Simulation summary

Sn4S5Se3 (R3m) by LDA → theoretical Eg 0.37 eV [experiment: SnS1.25Se0.75 (alloy, P-3m1): optical gap 1.71 eV (300 K, piezoreflectance)]
AuScO2 (R-3m), Pb dopant on a Sc site, 1 of 7 replaced by MACE-MPA-0 (machine-learned potential) → substitutional energy 6.89 eV
demicheleite-(Cl) (bismuth sulfochloride) by HSE06@PBE → theoretical largest energy gap near the Fermi level 2.425 eV, theoretical gap between the highest occupied and lowest unoccupied levels 2.425 eV [experiment: band gap 1.9 eV (powder)]
TiSnS2Se2 (C2/m), freestanding sheet, 2-layer by PBE+D3(BJ) → theoretical Eg 0.00 eV
BiBr3 (bismuth bromide) (P-31m) by vdW-DF-cx → electron effective mass m* 0.50 mₑ
ordered GaSe0.25S0.75 (P3m1), neutral S vacancy (site 2 of 3), biaxially strained by -0.8% in the (0001) plane, supercell of 32 atoms, pure-element chemical potentials by LDA (remark: doubtful: it includes the strain energy of another functional's geometry) → defect formation energy 3.26 eV
C54 titanium disilicide(001) surface, 4.2 Å thick by r²SCAN → surface energy γ 1.91 J/m²
α′-Ag3In (Pm-3m), Au substituting for Ag, 1 in 24 by r²SCAN (remark: doubtful) → density of states within about 0.4 eV of the Fermi energy 0.308 states/eV per atom
ordered TiSi0.75Ge0.25 (Fmmm), Ga dopant on a Ge site, 1 of 4 replaced by WC → density of states within about 0.4 eV of the Fermi energy 0.625 states/eV per atom
LaNiZn (P31m), Cu dopant on a Ni site (6-fold site), 1 of 9 replaced by PBEsol → substitutional energy 0.29 eV
Li2MgZrO4(100) surface (I-4m2), 10.5 Å thick by PBEsol → ionization potential 5.28 eV
LiBe2PbGe(100) surface (P4/nmm), 3.9 Å thick by PET-MAD-S 1.6 (machine-learned potential) → surface energy γ 0.49 J/m²
Hf2Zr3VN6 (C2), neutral Zr vacancy (site 1 of 3), 36-atom cell, from the pure elements by PBE (remark: doubtful: it includes the strain energy of another functional's geometry) → defect formation energy 2.25 eV
Al2Cl5F (I4/mmm) by vdW-DF-cx (remark: doubtful) → hole eff. mass (directional harmonic avg.) 0.788 mₑ
RbAu (rubidium auride) (Pm-3m), (110) face, 14.8 Å thick by MACE-MPA-0 (machine-learned potential) → surface energy γ 0.17 J/m²
InI (indium(I) iodide), (001)-oriented film, ca. 12 Å thick, outermost indium exchanged for thallium by r²SCAN → electron affinity (EA) 3.28 eV
ordered In0.625Sc0.375N (Cmm2), Zn dopant on an In site (site 3 of 4), doped with 20% zinc by HSE06 (remark: doubtful) → net spin magnetization integrated over the cell 0.333 Bohr magnetons, highest spin moment of any atom 0.109 Bohr magnetons
Mg2ZnS3(11-20) surface (P-3m1), 7.3 Å thick by PBE+D3 → electron affinity (EA) 3.69 eV
InP (indium phosphide), (110)-oriented film, ca. 10 Å thick, outermost phosphorus exchanged for arsenic by PBEsol → average nearest-neighbor distance ⟨dNN⟩ 2.539 Å, thickness between the outermost atoms 9.050 Å, substituent–host nearest-neighbor distance in the film 2.583 Å
ordered Cs0.5Rb0.5O3Cl (R3m), neutral Cl vacancy (site 1 of 2), 30 atoms per supercell, pure elements as reference by PBE → defect formation energy 1.26 eV
L10 FePt (P4/mmm), (110) surface, 5.7 Å film by PBEsol → density of states within about 0.2 eV of the Fermi energy 1.015 states/eV per atom, highest spin moment of any atom 3.114 Bohr magnetons
ordered Mg0.25Cd0.25Zn0.5O (P3m1), neutral O vacancy (next to 4 Zn), 32 atoms per supercell, pure elements as reference by SevenNet-l3i5 (machine-learned potential) → defect formation energy 4.06 eV
ordered Hf0.5Zr0.5S2 (C2/m), freestanding sheet, 2-layer by PBE0@PBE → ionization potential 7.22 eV
HfRhGe (P-62m) by LDA (remark: doubtful: it includes the strain energy of another functional's geometry) → enthalpy of formation -0.91 eV per atom
LiCoO2 (lithium cobalt oxide) (P4/mmm), F dopant on an O site (next to 2 Co and 4 Li), doped with 12.5% fluorine by optB88-vdW → density of states within about 0.4 eV of the Fermi energy 0.740 states/eV per atom, spin polarization near EF -57.53 %, net spin magnetization integrated over the cell 9.081 Bohr magnetons, highest spin moment of any atom 1.962 Bohr magnetons
zinc-blende indium antimonide by PBE+D4 (remark: doubtful) → Hill shear modulus 16.52 GPa, Hill-averaged Young's modulus 43.79 GPa, elastic modulus C11 56.49 GPa, elastic modulus C12 34.55 GPa, elastic modulus C44 21.72 GPa, ν_VRH 0.326 [experiment: shear modulus 22.1 GPa (isotropic average of measured elastic constants), Young's modulus 61.9 GPa (zincblende, isotropic polycrystal average), C11 66.7 GPa (cubic, single crystal), C12 35.9 GPa, C44 31.1 GPa (cubic), Poisson's ratio 0.298 (isotropic average of measured elastic constants)]
CdCl2 (cadmium chloride), freestanding sheet by LDA → electron affinity (EA) 4.06 eV
Al2CS (R3m) by LDA → theoretical Eg 0.87 eV
ordered NbW0.5Mo0.5S4 (P3m1), Ta dopant on a Nb site (site 1 of 2), doped with 12.5% tantalum by PBE+D3(BJ) → length of lattice vector a 3.224 Å, c lattice constant 23.96 Å, average of the 6 shortest interatomic distances from the doping site 2.447 Å, volume change per atom 0.029 %
Ta2NbP3, (10-10)-oriented film, approximately 10 Å in thickness, {11-20}-oriented in the parent hexagonal frame, molybdenum in place of the outermost tantalum by LDA → work function φ 4.48 eV
bcc niobium(001) surface, 9.9 Å thick by PBE → work function φ 3.57 eV [experiment: work function 4.02 eV (bcc, single crystal, (001) face)]
TaWTiN3 (P3), neutral W vacancy, 36 atoms per supercell, pure elements as reference by PET-MAD-S 1.6 (machine-learned potential) → defect formation energy 2.05 eV